Relaxed structures from a DFT study of Ba on Si's site in HfSiO4 (I41/amd)

They can include metastable forms and reference structures, such as a clean host or a free molecule. Learned potentials proposed many of the starting structures, and made any amorphous part.

A periodic cell (BaHf16O64Si15, charge -1, net moment 1 μB), relaxed in HSE06 with forces of up to 0.16 eV/Å left:
96
Lattice="6.5812 -6.5812 5.9708 6.5812 6.5812 5.9708 -6.5812 -6.5812 5.9708" pbc="T T T"
O 1.207 -1.608 2.643
O -1.229 -1.592 2.691
Si 0.012 -1.635 3.729
Hf 3.148 1.635 3.766
O 3.289 -2.856 4.149
O 3.314 -0.439 4.17
O 0.008 -2.891 4.771
O 0.109 -0.521 4.905
Hf -0.002 -4.939 5.218
Si 3.312 -1.658 5.226
O -4.421 -5.051 5.533
O 2.079 -4.943 5.638
O -2.051 -4.95 5.668
O 4.522 -4.864 5.691
O 4.499 1.65 5.654
O 2.086 1.649 5.796
O 2.12 -1.675 6.323
O 4.534 -1.684 6.292
Hf 6.628 -1.516 6.551
Si -3.308 -4.953 6.71
Si 3.266 -4.951 6.726
O 7.135 -3.496 6.651
Hf 0.016 -1.691 6.696
Hf 6.585 5.071 6.672
O 6.641 -6.16 6.849
Si 3.336 1.648 6.774
O 0.003 -6.155 7.118
O 0.009 -3.75 7.111
O 6.574 0.48 7.124
O 6.56 2.896 7.143
O -3.352 -3.712 7.748
O 3.28 -6.165 7.785
O -3.335 -6.149 7.795
O 3.302 -3.751 7.831
O 3.364 0.414 7.819
O 3.36 2.859 7.841
Hf -3.322 -8.201 8.205
Hf 3.295 -8.228 8.205
Si -0.05 -4.951 8.204
Ba 5.963 -4.32 8.205
Hf 3.285 -1.647 8.205
Si 6.591 1.69 8.208
O -1.239 -8.134 8.547
O 1.202 -8.185 8.552
O -1.219 -1.719 8.568
O 1.224 -1.723 8.59
O 5.391 -1.66 8.578
O 7.803 -1.642 8.623
O -1.259 -4.92 9.266
O 1.162 -4.935 9.287
O 5.388 1.632 9.299
O 7.799 1.639 9.291
Si -0.024 -8.168 9.603
O 7.799 -5.001 9.558
Si -0.009 -1.697 9.636
Si 6.59 -1.625 9.684
Hf 3.329 1.625 9.713
Hf 9.88 1.654 9.727
O 5.138 -5.501 9.756
Hf 3.159 -4.988 9.859
O 3.279 -9.465 10.143
O 3.151 -7.059 10.106
O 3.323 -2.894 10.116
O 9.876 -2.856 10.104
O 3.314 -0.479 10.085
O 9.899 -0.429 10.136
O -0.078 -9.404 10.589
O -0.009 -0.447 10.615
O 0.002 -6.963 10.711
O 6.502 -2.883 10.717
O -0.01 -2.861 10.754
O 6.585 -0.438 10.771
Hf 0.08 -11.559 11.11
Si 3.295 -8.238 11.191
Hf -0.071 -4.873 11.188
Si 3.297 -1.672 11.182
Si 9.877 -1.656 11.189
Hf 6.62 -5.022 11.267
O 2.018 -4.945 11.668
O 4.46 -4.864 11.782
O 4.524 -8.222 12.237
O 2.079 -1.675 12.239
O 8.65 -1.681 12.242
O 2.116 -8.09 12.275
O 11.076 -1.655 12.274
O 4.496 -1.648 12.259
Hf 6.568 -1.655 12.652
Si 3.226 -4.919 12.772
O 6.583 -6.187 13.144
O 6.579 -3.715 13.116
O 3.246 -6.143 13.825
O 3.196 -3.703 13.828
Hf 3.287 -8.237 14.173
Si 6.575 -4.937 14.173
O 5.355 -4.942 15.233
O 7.826 -4.944 15.202

A periodic cell (BaHf16O64Si15, charge +4), relaxed in HSE06 with forces of up to 0.20 eV/Å left:
96
Lattice="6.5812 -6.5812 5.9708 6.5812 6.5812 5.9708 -6.5812 -6.5812 5.9708" pbc="T T T"
O 1.162 -1.585 2.569
O -1.233 -1.238 2.848
O 1.389 1.299 3.628
Si 0.165 -1.607 3.824
Hf 3.497 1.608 3.831
O 3.289 -2.872 4.118
O 3.294 -0.457 4.15
O -0.032 -2.893 4.721
O 0.171 -0.472 4.944
Hf 0.015 -4.952 5.206
Si 3.284 -1.675 5.215
O 4.532 -5.059 5.607
O -2.139 -4.929 5.603
O 2.092 -4.909 5.615
O 4.586 1.634 5.666
O 2.135 1.675 5.737
O -4.69 -4.949 5.842
O 2.093 -1.728 6.322
O 4.512 -1.596 6.258
Hf 6.557 -1.44 6.599
Hf 6.643 4.803 6.613
Si -3.296 -4.967 6.719
Si 3.309 -4.966 6.691
O 6.209 -3.573 6.761
Hf 0.012 -1.659 6.77
Si 3.369 1.651 6.755
O 0.007 -6.131 7.086
O -0.008 -3.716 7.085
O 6.648 0.514 7.09
O 6.544 2.904 7.171
O -3.284 -6.165 7.802
O 3.183 -6.17 7.774
O -3.338 -3.761 7.837
O 3.414 -3.766 7.785
O 3.353 0.435 7.815
O 3.409 2.873 7.817
Hf -3.266 -8.244 8.183
Hf 3.152 -8.227 8.202
Si 0.032 -4.919 8.155
Ba 7.226 -4.316 8.167
Hf 3.306 -1.661 8.188
Si 6.6 1.663 8.22
O 5.653 -6.461 8.404
O 1.163 -8.17 8.542
O -1.232 -8.133 8.552
O 7.783 -1.732 8.563
O -1.191 -1.595 8.648
O 1.224 -1.595 8.642
O 5.389 -1.599 8.555
O 5.294 -5.527 9.34
O -1.144 -4.914 9.266
O 1.218 -4.887 9.252
O 5.396 1.602 9.287
O 7.804 1.636 9.283
Si -0.035 -8.127 9.619
Hf 3.209 -4.955 9.68
Si 6.567 -1.655 9.657
Si 0.022 -1.558 9.716
Hf 3.347 1.63 9.664
Hf 9.85 1.623 9.678
O 3.309 -9.437 10.088
O 3.144 -7.027 10.125
O 3.322 -2.866 10.071
O 9.932 -2.884 10.133
O 9.869 -0.461 10.103
O 3.277 -0.421 10.117
O -0.01 -9.356 10.634
O 6.563 -3.019 10.554
O 0.007 -6.931 10.713
O 0.028 -2.816 10.766
O 6.605 -0.491 10.768
Hf -0.055 -11.391 10.945
O 0.014 -0.384 10.875
Si 3.273 -8.242 11.193
Hf 0.06 -4.894 11.155
Si 3.311 -1.658 11.154
Si 9.912 -1.66 11.204
Hf 6.626 -4.997 11.343
O 2.087 -4.888 11.597
O 4.523 -4.938 11.568
O 2.089 -1.655 12.237
O 4.519 -1.679 12.227
O 8.664 -1.706 12.244
O 2.054 -8.3 12.264
O 4.502 -8.221 12.265
O 11.12 -1.617 12.326
Hf 6.568 -1.612 12.641
Si 3.318 -4.929 12.663
O 6.597 -6.136 13.141
O 6.598 -3.69 13.064
O 3.286 -6.15 13.736
O 3.293 -3.725 13.744
Si 6.612 -4.885 14.145
Hf 3.33 -8.203 14.177
O 5.371 -4.889 15.181
O 7.82 -4.878 15.223

A periodic cell (BaHf16O64Si15, charge +4), relaxed in DD-RSH-CAM with forces of up to 0.28 eV/Å left:
96
Lattice="6.5812 -6.5812 5.9708 6.5812 6.5812 5.9708 -6.5812 -6.5812 5.9708" pbc="T T T"
O 1.147 -1.589 2.569
O 1.378 1.348 3.635
Si 0.165 -1.599 3.828
Hf 3.495 1.61 3.834
O 3.284 -2.861 4.119
O 3.296 -0.46 4.151
O -0.017 -2.878 4.731
O 0.182 -0.473 4.945
Hf 0.017 -4.947 5.208
Si 3.288 -1.671 5.215
O 4.531 -5.042 5.612
O -2.151 -4.93 5.606
O 2.103 -4.916 5.616
O 4.579 1.64 5.668
O 2.142 1.661 5.738
O -4.683 -4.953 5.838
O 2.107 -1.719 6.322
O 4.51 -1.603 6.255
Hf 6.557 -1.44 6.597
Hf 6.651 4.787 6.593
Si -3.303 -4.966 6.719
Si 3.313 -4.965 6.692
O 6.268 -3.575 6.747
Hf 0.016 -1.66 6.767
Si 3.366 1.652 6.755
O 0.004 -6.124 7.083
O -0.003 -3.724 7.089
O 6.637 0.515 7.096
O 6.552 2.892 7.166
O -3.299 -6.158 7.8
O 3.199 -6.167 7.77
O -3.351 -3.767 7.833
O 3.409 -3.774 7.785
O 3.363 0.444 7.816
O 3.397 2.866 7.815
Hf -3.267 -8.242 8.182
Hf 3.143 -8.224 8.201
Si 0.03 -4.923 8.155
Ba 7.205 -4.325 8.172
Hf 3.31 -1.66 8.188
Si 6.6 1.663 8.22
O 5.654 -6.472 8.439
O 1.153 -8.163 8.539
O -1.228 -8.134 8.549
O 7.779 -1.736 8.568
O -1.184 -1.604 8.641
O 1.22 -1.599 8.635
O 5.399 -1.617 8.555
O 5.35 -7.782 8.847
O 1.212 -4.903 9.248
O -1.142 -4.919 9.261
O 5.404 1.622 9.288
O 7.796 1.637 9.283
O 5.295 -5.548 9.371
Si -0.038 -8.131 9.614
Hf 3.21 -4.96 9.683
Si 6.57 -1.657 9.657
Si 0.023 -1.567 9.704
Hf 3.349 1.631 9.662
Hf 9.848 1.625 9.679
O 3.302 -9.43 10.09
O 3.143 -7.034 10.123
O 3.317 -2.861 10.074
O 9.937 -2.876 10.137
O 9.878 -0.467 10.108
O 3.286 -0.43 10.113
O -0.015 -9.354 10.622
O 6.564 -3.004 10.563
O 0 -6.942 10.709
O 0.035 -2.818 10.753
O 6.601 -0.496 10.763
Hf -0.052 -11.391 10.931
O 0.013 -0.401 10.858
Si 3.269 -8.24 11.191
Hf 0.057 -4.902 11.151
Si 3.312 -1.658 11.152
Si 9.917 -1.66 11.206
Hf 6.617 -4.997 11.351
O 2.089 -4.896 11.597
O 4.511 -4.931 11.583
O 2.095 -1.658 12.229
O 4.51 -1.674 12.226
O 8.675 -1.696 12.243
O 2.059 -8.284 12.261
O 4.492 -8.222 12.261
O 11.12 -1.628 12.325
Hf 6.566 -1.612 12.637
Si 3.31 -4.928 12.668
O 6.593 -6.128 13.14
O 6.6 -3.699 13.068
O 3.281 -6.14 13.74
O 3.282 -3.73 13.745
Si 6.609 -4.887 14.144
Hf 3.332 -8.2 14.177
O 5.377 -4.889 15.178
O 7.811 -4.885 15.218

A periodic cell (BaHf16O64Si15, charge +3, net moment 1 μB), relaxed in DD-RSH-CAM with forces of up to 0.11 eV/Å left:
96
Lattice="6.5812 -6.5812 5.9708 6.5812 6.5812 5.9708 -6.5812 -6.5812 5.9708" pbc="T T T"
O 1.211 -1.645 2.632
O -1.193 -1.539 2.649
Si 0.021 -1.611 3.719
Hf 3.189 1.622 3.767
O 3.363 -2.885 4.184
O 3.315 -0.465 4.16
O -0.001 -2.848 4.773
O 0.049 -0.463 4.847
Hf -0.011 -4.919 5.235
Si 3.334 -1.659 5.24
O -4.533 -5.032 5.62
O 2.108 -4.963 5.628
O 4.59 -5.016 5.691
O -2.122 -4.941 5.656
O 4.579 1.633 5.693
O 2.225 1.633 5.783
O 2.121 -1.67 6.311
O 4.534 -1.604 6.338
Si -3.346 -4.965 6.721
Si 3.307 -4.974 6.667
Hf -0.008 -1.684 6.656
Hf 6.594 4.864 6.67
Hf 6.602 -1.3 6.829
Si 3.435 1.645 6.809
O 6.71 -6.159 6.92
O -0.079 -6.166 7.107
O -0.059 -3.761 7.094
O 6.585 2.911 7.15
O 6.631 0.607 7.158
O -3.341 -6.162 7.793
O 3.351 -6.123 7.81
O 3.341 -3.77 7.776
O -3.424 -3.739 7.764
O 3.414 0.433 7.858
O 3.401 2.852 7.86
Hf 3.307 -8.258 8.218
Hf -3.306 -8.212 8.213
Si -0.183 -4.963 8.152
Ba 6.005 -4.242 8.247
Hf 3.239 -1.607 8.209
Si 6.608 1.776 8.272
O -1.207 -8.219 8.609
O 1.206 -8.168 8.608
O -1.218 -1.739 8.562
O 1.198 -1.75 8.576
O 7.751 -1.695 8.613
O 5.4 -1.649 8.645
O 1.015 -4.987 9.245
O -1.318 -4.948 9.269
O 5.408 1.678 9.327
O 7.816 1.694 9.307
O 7.791 -5.006 9.549
Si -0.001 -8.157 9.643
Hf 2.939 -4.973 9.583
Si -0.017 -1.769 9.618
Hf 3.335 1.631 9.746
Hf 9.875 1.633 9.682
Si 6.602 -1.614 9.757
O 3.237 -9.432 10.144
O 3.169 -7.022 10.087
O 3.25 -2.9 10.079
O 9.869 -2.861 10.119
O 3.294 -0.484 10.111
O 9.876 -0.45 10.097
O -0.001 -9.62 10.5
O 4.842 -5.053 10.491
O 0.002 -2.931 10.735
O -0.022 -0.575 10.679
O -0.011 -7.072 10.815
O 6.574 -2.871 10.758
O 6.614 -0.418 10.793
Hf 0.05 -11.753 10.95
Si 3.24 -8.202 11.191
Hf -0.069 -4.91 11.169
Si 3.287 -1.698 11.178
Si 9.879 -1.651 11.186
Hf 6.858 -4.993 11.337
O 2.121 -4.95 11.56
O 0.05 -9.798 11.896
O 4.668 -4.704 11.85
O 4.467 -8.202 12.242
O 2.071 -1.679 12.239
O 2.053 -8.13 12.287
O 4.492 -1.689 12.254
O 8.684 -1.646 12.279
O 11.097 -1.636 12.256
Si 3.228 -4.925 12.718
Hf 6.578 -1.66 12.68
O 6.655 -6.198 13.109
O 6.721 -3.731 13.158
O 3.257 -6.146 13.744
O 3.255 -3.733 13.777
Si 6.629 -4.983 14.147
Hf 3.311 -8.258 14.164
O 7.842 -5.062 15.203
O 5.388 -5.033 15.174

A periodic cell (BaHf16O64Si15, charge +2, net moment 2 μB), relaxed in DD-RSH-CAM:
96
Lattice="6.5812 -6.5812 5.9708 6.5812 6.5812 5.9708 -6.5812 -6.5812 5.9708" pbc="T T T"
O 1.202 -1.638 2.622
O -1.186 -1.507 2.65
Si 0.025 -1.617 3.727
Hf 3.189 1.64 3.742
O 3.3 -0.446 4.148
O 3.307 -2.859 4.159
O 0.001 -2.852 4.769
O 0.066 -0.448 4.838
Hf -0.017 -4.94 5.202
Si 3.309 -1.647 5.221
O -4.452 -4.978 5.539
O 2.07 -4.962 5.612
O -2.082 -4.943 5.65
O 4.537 -4.917 5.671
O 4.567 1.646 5.674
O 2.223 1.625 5.782
O 2.111 -1.648 6.312
O 4.521 -1.64 6.293
O 6.845 -3.542 6.61
O 6.735 -6.266 6.734
Si -3.326 -4.943 6.695
Si 3.263 -4.942 6.652
Hf -0.004 -1.665 6.678
Hf 6.607 -1.485 6.673
Hf 6.601 4.82 6.688
Si 3.436 1.637 6.801
O -0.064 -6.142 7.086
O -0.057 -3.735 7.088
O 6.592 0.481 7.145
O 6.599 2.833 7.144
O -3.373 -3.724 7.747
O -3.363 -6.145 7.766
O 3.342 -6.107 7.788
O 3.264 -3.762 7.777
O 3.419 0.424 7.844
O 3.401 2.845 7.848
Si -0.188 -4.939 8.139
Hf 3.29 -8.259 8.197
Hf -3.298 -8.198 8.201
Hf 3.275 -1.628 8.202
Si 6.61 1.658 8.239
Ba 5.817 -4.704 8.341
O -1.208 -8.195 8.584
O 1.208 -8.144 8.577
O 5.408 -1.826 8.591
O -1.21 -1.681 8.583
O 1.205 -1.691 8.606
O 7.784 -1.646 8.595
O -1.326 -4.933 9.249
O 1.004 -4.947 9.241
O 5.41 1.644 9.305
O 7.812 1.633 9.29
O 7.792 -4.972 9.547
Si 0.003 -8.177 9.64
Hf 2.904 -4.966 9.6
Si -0.013 -1.685 9.658
Si 6.603 -1.679 9.694
Hf 3.345 1.628 9.739
Hf 9.88 1.648 9.7
O 3.299 -9.419 10.109
O 3.177 -7.019 10.054
O 3.255 -2.922 10.084
O 9.866 -2.851 10.108
O 3.325 -0.505 10.097
O 9.904 -0.435 10.109
O 0.012 -9.444 10.629
O 4.79 -5.099 10.629
O -0.033 -0.458 10.703
O 6.568 -0.463 10.743
O -0.009 -6.997 10.752
O -0.005 -2.883 10.75
O 6.585 -2.895 10.759
Hf 0.078 -11.529 10.994
Si 3.276 -8.197 11.163
Hf -0.078 -4.927 11.175
Si 3.295 -1.711 11.172
Si 9.889 -1.647 11.179
Hf 6.861 -4.95 11.359
O 2.113 -4.962 11.572
O 4.629 -4.586 11.925
O 4.492 -8.175 12.225
O 2.087 -8.137 12.243
O 2.083 -1.728 12.231
O 4.491 -1.686 12.254
O 11.091 -1.673 12.264
O 8.684 -1.633 12.258
Si 3.203 -4.905 12.748
Hf 6.577 -1.636 12.657
O 6.629 -6.157 13.125
O 6.746 -3.699 13.154
O 3.274 -6.136 13.753
O 3.203 -3.72 13.808
Hf 3.291 -8.245 14.155
Si 6.624 -4.934 14.164
O 7.843 -4.987 15.208
O 5.392 -4.925 15.196

A periodic cell (BaHf16O64Si15, charge +1, net moment 1 μB), relaxed in DD-RSH-CAM:
96
Lattice="6.5812 -6.5812 5.9708 6.5812 6.5812 5.9708 -6.5812 -6.5812 5.9708" pbc="T T T"
O 1.216 -1.631 2.626
O -1.201 -1.47 2.658
Si 0.027 -1.605 3.707
Hf 3.196 1.645 3.751
O 3.311 -0.44 4.146
O 3.309 -2.856 4.161
O -0.006 -2.841 4.756
O 0.077 -0.436 4.825
Hf -0.021 -4.944 5.181
Si 3.313 -1.641 5.215
O -4.439 -4.976 5.55
O 2.058 -4.956 5.607
O -2.079 -4.949 5.649
O 4.508 -4.925 5.665
O 4.563 1.647 5.67
O 2.224 1.616 5.8
O 2.112 -1.642 6.294
O 4.516 -1.631 6.296
Hf 6.609 4.987 6.615
Si -3.319 -4.945 6.703
Si 3.246 -4.941 6.654
O 6.827 -3.549 6.668
Hf -0.003 -1.669 6.652
Hf 6.604 -1.501 6.66
O 6.719 -6.225 6.798
Si 3.442 1.638 6.807
O -0.058 -6.155 7.088
O -0.052 -3.751 7.067
O 6.596 0.494 7.141
O 6.595 2.877 7.125
O -3.361 -3.719 7.746
O -3.34 -6.142 7.776
O 3.296 -6.109 7.784
O 3.259 -3.76 7.773
O 3.425 0.423 7.846
O 3.398 2.85 7.847
Si -0.178 -4.946 8.133
Hf 3.294 -8.254 8.193
Hf -3.305 -8.193 8.202
Hf 3.285 -1.631 8.193
Si 6.608 1.702 8.214
Ba 5.814 -4.819 8.359
O -1.215 -1.739 8.529
O -1.206 -8.218 8.596
O 1.207 -8.169 8.59
O 1.212 -1.752 8.553
O 5.404 -1.812 8.595
O 7.787 -1.651 8.602
O -1.32 -4.93 9.239
O 1.014 -4.946 9.237
O 5.408 1.663 9.292
O 7.807 1.65 9.28
Hf 2.912 -4.956 9.603
O 7.813 -4.923 9.583
Si -0.012 -1.743 9.595
Si 0.002 -8.211 9.663
Si 6.6 -1.683 9.694
Hf 3.335 1.632 9.739
Hf 9.885 1.653 9.701
O 3.167 -7.012 10.048
O 3.301 -9.416 10.107
O 3.267 -2.918 10.083
O 9.874 -2.847 10.109
O 3.329 -0.504 10.089
O 9.895 -0.435 10.099
O -0.025 -0.51 10.586
O 0.013 -9.447 10.689
O -0.008 -6.996 10.746
O 4.779 -5.113 10.682
O -0.001 -2.905 10.712
O 6.568 -0.46 10.738
O 6.578 -2.883 10.784
Hf 0.077 -11.65 11.089
Si 3.272 -8.19 11.154
Hf -0.072 -4.908 11.195
Si 3.308 -1.705 11.168
Si 9.882 -1.64 11.175
Hf 6.864 -4.939 11.377
O 2.12 -4.957 11.573
O 4.623 -4.561 11.96
O 4.493 -8.161 12.204
O 2.09 -8.139 12.244
O 2.099 -1.71 12.222
O 4.5 -1.678 12.255
O 8.676 -1.636 12.254
O 11.078 -1.65 12.257
Hf 6.577 -1.645 12.674
Si 3.198 -4.896 12.76
O 6.625 -6.164 13.138
O 6.754 -3.713 13.178
O 3.269 -6.135 13.752
O 3.194 -3.712 13.818
Hf 3.286 -8.244 14.146
Si 6.625 -4.95 14.2
O 7.847 -5.01 15.234
O 5.384 -4.939 15.216

A periodic cell (BaHf16O64Si15), relaxed in DD-RSH-CAM with forces of up to 0.17 eV/Å left:
96
Lattice="6.5812 -6.5812 5.9708 6.5812 6.5812 5.9708 -6.5812 -6.5812 5.9708" pbc="T T T"
O 1.217 -1.628 2.635
O -1.206 -1.479 2.664
Si 0.025 -1.607 3.709
Hf 3.204 1.649 3.752
O 3.312 -0.439 4.145
O 3.306 -2.85 4.154
O -0.005 -2.843 4.754
O 0.071 -0.434 4.828
Hf -0.022 -4.943 5.163
Si 3.305 -1.641 5.212
O -4.426 -4.95 5.56
O -2.074 -4.944 5.648
O 2.047 -4.946 5.6
O 4.48 -4.93 5.657
O 4.56 1.647 5.662
O 2.226 1.619 5.809
O 2.104 -1.639 6.289
O 4.5 -1.645 6.292
Hf 6.617 -1.698 6.594
Hf 6.614 4.989 6.598
Si -3.31 -4.934 6.709
Si 3.23 -4.939 6.653
Hf -0.001 -1.66 6.665
O 6.734 -6.25 6.811
O 6.757 -3.625 6.804
Si 3.448 1.636 6.806
O -0.05 -6.135 7.07
O -0.047 -3.739 7.067
O 6.597 0.438 7.121
O 6.602 2.84 7.123
O -3.342 -6.138 7.772
O 3.261 -6.119 7.768
O 3.243 -3.762 7.771
O -3.329 -3.715 7.755
O 3.418 0.424 7.846
O 3.405 2.849 7.843
Si -0.168 -4.936 8.132
Hf 3.295 -8.256 8.184
Hf -3.313 -8.187 8.193
Hf 3.302 -1.634 8.19
Si 6.607 1.638 8.192
Ba 5.776 -4.908 8.4
O -1.213 -8.166 8.548
O 1.211 -8.121 8.546
O -1.21 -1.721 8.534
O 5.386 -1.823 8.615
O 1.215 -1.737 8.557
O 7.808 -1.662 8.62
O -1.315 -4.936 9.228
O 1.027 -4.939 9.232
O 5.405 1.639 9.281
O 7.801 1.623 9.274
Si -0.001 -8.163 9.61
Hf 2.923 -4.956 9.601
O 7.827 -4.925 9.6
Si -0.008 -1.715 9.609
Si 6.601 -1.694 9.677
Hf 3.328 1.631 9.741
Hf 9.887 1.651 9.702
O 3.181 -7.013 10.043
O 3.31 -9.414 10.095
O 3.259 -2.919 10.082
O 9.893 -2.849 10.11
O 3.32 -0.499 10.09
O 9.901 -0.436 10.1
O 0.011 -9.394 10.598
O -0.021 -0.484 10.6
O -0.004 -6.98 10.713
O 4.77 -5.098 10.735
O 0 -2.9 10.711
O 6.567 -0.468 10.731
O 6.581 -2.884 10.788
Si 3.289 -8.194 11.147
Hf 0.085 -11.524 11.182
Hf -0.063 -4.939 11.209
Si 3.305 -1.704 11.16
Si 9.889 -1.642 11.17
Hf 6.866 -4.928 11.386
O 2.131 -4.958 11.571
O 4.618 -4.541 12.009
O 2.111 -8.167 12.233
O 4.506 -8.156 12.198
O 2.106 -1.717 12.223
O 4.498 -1.676 12.239
O 8.678 -1.643 12.237
O 11.076 -1.651 12.261
Hf 6.577 -1.633 12.648
Si 3.188 -4.891 12.773
O 6.632 -6.146 13.156
O 6.762 -3.699 13.19
O 3.267 -6.137 13.754
O 3.169 -3.707 13.828
Hf 3.276 -8.246 14.147
Si 6.625 -4.929 14.227
O 5.373 -4.91 15.225
O 7.849 -4.973 15.257

A periodic cell (BaHf16O64Si15, charge -2), relaxed in DD-RSH-CAM with forces of up to 0.23 eV/Å left:
96
Lattice="6.5812 -6.5812 5.9708 6.5812 6.5812 5.9708 -6.5812 -6.5812 5.9708" pbc="T T T"
O 1.199 -1.612 2.644
O -1.218 -1.525 2.661
Si 0.002 -1.615 3.715
Hf 3.128 1.64 3.768
O 3.305 -0.446 4.146
O 3.299 -2.849 4.163
O -0.017 -2.86 4.754
O 0.039 -0.477 4.859
Hf -0.036 -4.939 5.192
Si 3.305 -1.643 5.215
O -4.415 -5.006 5.521
O 2.047 -4.95 5.632
O -2.076 -4.94 5.649
O 4.489 -4.9 5.669
O 4.55 1.645 5.681
O 2.165 1.642 5.752
O 2.107 -1.668 6.29
O 4.505 -1.641 6.288
Hf 6.626 -1.652 6.54
O 6.976 -3.53 6.646
Hf 6.602 5.001 6.594
O 6.748 -6.261 6.739
Si -3.321 -4.945 6.698
Si 3.242 -4.94 6.683
Hf 0.01 -1.656 6.678
Si 3.368 1.643 6.769
O -0.045 -6.132 7.086
O -0.044 -3.743 7.088
O 6.62 0.456 7.118
O 6.612 2.849 7.127
O -3.362 -3.718 7.734
O -3.354 -6.15 7.759
O 3.307 -6.132 7.769
O 3.262 -3.748 7.776
O 3.365 0.425 7.819
O 3.362 2.854 7.827
Hf -3.332 -8.215 8.193
Hf 3.283 -8.241 8.193
Si -0.135 -4.938 8.173
Ba 5.877 -4.734 8.221
Hf 3.285 -1.645 8.194
Si 6.603 1.65 8.199
O -1.236 -8.122 8.516
O 1.199 -8.092 8.545
O -1.222 -1.724 8.54
O 1.213 -1.78 8.562
O 5.389 -1.796 8.592
O 7.802 -1.662 8.632
O -1.321 -4.93 9.239
O 1.048 -4.938 9.273
O 5.379 1.639 9.263
O 7.76 1.637 9.322
Si -0.03 -8.128 9.577
O 7.785 -4.974 9.584
Si -0.012 -1.726 9.602
Hf 3.063 -4.966 9.703
Si 6.588 -1.677 9.676
Hf 3.292 1.631 9.698
Hf 9.857 1.647 9.731
O 3.165 -7.061 10.046
O 3.298 -9.438 10.118
O 3.215 -2.858 10.067
O 9.877 -2.849 10.107
O 3.327 -0.474 10.087
O 9.906 -0.438 10.144
O 4.865 -5.049 10.282
O -0.086 -9.368 10.533
O -0.014 -0.487 10.569
O -0.011 -6.961 10.704
O -0.014 -2.893 10.722
O 6.547 -0.45 10.728
O 6.58 -2.851 10.787
Hf 0.098 -11.512 11.089
Si 3.292 -8.206 11.16
Hf -0.054 -4.918 11.211
Si 3.288 -1.683 11.158
Si 9.885 -1.656 11.183
Hf 6.624 -4.963 11.368
O 2.288 -4.943 11.633
O 4.503 -8.173 12.218
O 2.118 -8.111 12.241
O 2.094 -1.694 12.228
O 4.486 -1.709 12.228
O 8.677 -1.629 12.246
O 11.078 -1.678 12.262
O 4.905 -4.885 12.592
Hf 6.58 -1.651 12.636
Si 3.369 -4.927 12.854
O 6.816 -6.213 13.193
O 6.844 -3.656 13.188
O 3.137 -6.155 13.879
O 3.097 -3.707 13.877
Si 6.544 -4.928 14.149
Hf 3.261 -8.233 14.165
O 5.356 -4.936 15.244
O 7.794 -4.933 15.232

A periodic cell (BaHf16O64Si15, charge -1, net moment 1 μB), relaxed in DD-RSH-CAM with forces of up to 0.17 eV/Å left:
96
Lattice="6.5812 -6.5812 5.9708 6.5812 6.5812 5.9708 -6.5812 -6.5812 5.9708" pbc="T T T"
O 1.201 -1.608 2.646
O -1.22 -1.589 2.687
Si 0.008 -1.637 3.726
Hf 3.165 1.634 3.777
O 3.29 -2.848 4.153
O 3.312 -0.447 4.168
O 0.006 -2.883 4.77
O 0.095 -0.53 4.9
Hf -0.003 -4.939 5.218
Si 3.309 -1.655 5.225
O -4.412 -5.037 5.537
O 2.082 -4.94 5.642
O -2.059 -4.948 5.668
O 4.511 -4.87 5.683
O 4.5 1.649 5.663
O 2.098 1.642 5.808
O 2.124 -1.674 6.318
O 4.523 -1.667 6.287
Hf 6.626 -1.52 6.541
O 7.098 -3.498 6.628
Si -3.305 -4.951 6.711
Si 3.27 -4.949 6.722
Hf 0.01 -1.688 6.693
Hf 6.587 5.057 6.66
O 6.638 -6.171 6.826
Si 3.342 1.648 6.779
O 0 -6.146 7.114
O 0.007 -3.755 7.11
O 6.574 0.479 7.131
O 6.56 2.882 7.144
O 3.286 -6.156 7.779
O -3.333 -6.142 7.791
O 3.316 -3.756 7.824
O -3.353 -3.722 7.75
O 3.369 0.425 7.824
O 3.363 2.852 7.842
Hf -3.323 -8.2 8.205
Hf 3.298 -8.223 8.204
Si -0.045 -4.95 8.199
Ba 5.981 -4.342 8.206
Hf 3.286 -1.646 8.204
Si 6.59 1.685 8.208
O 1.196 -8.176 8.548
O -1.23 -8.132 8.543
O -1.213 -1.723 8.566
O 1.215 -1.729 8.583
O 5.395 -1.676 8.585
O 7.795 -1.647 8.629
O -1.241 -4.92 9.263
O 1.16 -4.934 9.278
O 5.394 1.633 9.298
O 7.786 1.64 9.293
Si -0.022 -8.16 9.597
O 7.812 -4.999 9.583
Si -0.008 -1.703 9.629
Si 6.588 -1.631 9.686
Hf 3.328 1.629 9.714
Hf 9.874 1.653 9.729
O 5.138 -5.46 9.778
Hf 3.159 -4.986 9.868
O 3.283 -9.452 10.14
O 3.163 -7.061 10.11
O 3.307 -2.883 10.121
O 9.878 -2.849 10.11
O 3.314 -0.484 10.09
O 9.896 -0.437 10.139
O -0.075 -9.388 10.576
O -0.002 -0.459 10.6
O 0.002 -6.966 10.706
O -0.009 -2.861 10.745
O 6.509 -2.872 10.726
O 6.579 -0.444 10.766
Hf 0.08 -11.564 11.103
Si 3.295 -8.236 11.189
Hf -0.064 -4.877 11.189
Si 3.295 -1.669 11.183
Si 9.876 -1.655 11.19
Hf 6.622 -5.021 11.275
O 2.024 -4.943 11.674
O 4.443 -4.867 11.801
O 4.51 -8.225 12.24
O 2.087 -1.672 12.241
O 8.658 -1.676 12.241
O 2.12 -8.105 12.268
O 11.07 -1.656 12.27
O 4.487 -1.65 12.256
Hf 6.567 -1.653 12.651
Si 3.218 -4.92 12.784
O 6.585 -6.176 13.145
O 6.583 -3.725 13.118
O 3.235 -6.138 13.832
O 3.191 -3.711 13.837
Hf 3.28 -8.24 14.175
Si 6.579 -4.938 14.176
O 5.364 -4.945 15.232
O 7.817 -4.946 15.206
